In experiments on ZrO2 (P21/c), the bulk modulus is 159 GPa (powder, 298 K, synchrotron X-ray diffraction under hydrostatic pressure). monoclinic ZrO2 (space group P21/c) was studied in r2SCAN, where its bulk modulus K equals 189 GPa.